AgAuHgSiTe<sub>4</sub> in I-4, no. 82; DFT-LDA; lattice parameter along the a axis: 6.242 Å; unit-cell parameter c: 12.19 Å; crystal density: 7.298 g/cm³; average nearest-neighbor distance: 2.617 Å
potassium lithium niobium oxide KLiNb<sub>2</sub>O<sub>6</sub> in R3, no. 146; PW91; calculated smallest valence-to-conduction band gap at the same k-point: 2.670 eV
ordered Mg<sub>0.75</sub>Zn<sub>0.25</sub>O in R-3m, no. 166, -1% uniaxial strain parallel to [11-20]; rigid-ion Morse (force field); volume: 9.4 A^3/atom
antiperovskite Mn3GaC in Pm-3m; DFT (PBEsol); lattice parameter along the a axis: 3.762 Å; crystal density: 7.688 g/cm³; average nearest-neighbor distance: 2.037 Å; vs lab value: a = 3.884 Å (cubic antiperovskite)
rock-salt aluminium nitride, +1% uniaxial strain parallel to [111]; B3LYP; calculated smallest valence-to-conduction band gap at the same k-point: 7.450 eV; vs lab value: AlN (F-43m): smallest direct gap = 5.93 eV (film, spectroscopic ellipsometry)
ordered Si<sub>0.5</sub>Ge<sub>0.5</sub> in I-4m2, no. 119, +3% uniaxial strain parallel to [110]; GFN1-xTB (tight binding); minimum optical phonon frequency ω<sub>min</sub> at the Γ point (imaginary modes negative): 73.66 1/cm
cubic Laves phase LaPt<sub>2</sub>; r2SCAN meta-GGA; volume: 19.9 A^3/atom; vs lab value: volume = 19.43 Å³/atom (diffraction)
La-Sc-Ta compound La<sub>2</sub>ScTa in Pmm2, no. 25; PET-OMat-S (machine-learned potential); ΔH<sub>f</sub>: 0.44 eV atom⁻¹
CdSe2O5 in C2/c; HSE06@PBE; calculated band-gap energy: 4.55 eV
Sr<sub>2</sub>NiTeO<sub>6</sub> in I4/m, no. 87; r2SCAN meta-GGA; highest spin moment of any atom: 1.680 μB
manganous oxide (MnO) in I-4m2, no. 119, -1.5% biaxial strain parallel to (001); SevenNet-0 (machine-learned potential) (remark: doubtful: it relaxed to a cell whose proportions differ from the given one's by over 8%); elastic strain energy: 1.535 meV per atom; direction-averaged in-plane stress σ<sub>ip</sub> (positive for tension): -1.148 GPa
PtNiGeSi in Pm, no. 6, P = 10 GPa; optB88-vdW; mean density of states in a window of roughly ±0.2 eV centred on E<sub>F</sub>: 0.346 states/eV per atom
ScNbO4 in Pmc21; DFT (PBE); ΔH<sub>f</sub>: -3.04 eV atom⁻¹
InGa2PAs2 in P3m1, +1% uniaxial strain along [11-20]; DFT-LDA; elastic strain energy: 0.669 meV per atom; axial stress under uniaxial loading (tensile positive): 0.932 GPa
HT-lithium cobaltate; HSE06 hybrid DFT; calculated band-gap energy: 4.06 eV
lead zinc selenide PbZnSe<sub>2</sub> in R-3m, no. 166, P = 1 GPa; DFT (PBEsol); volume: 22.6 A^3/atom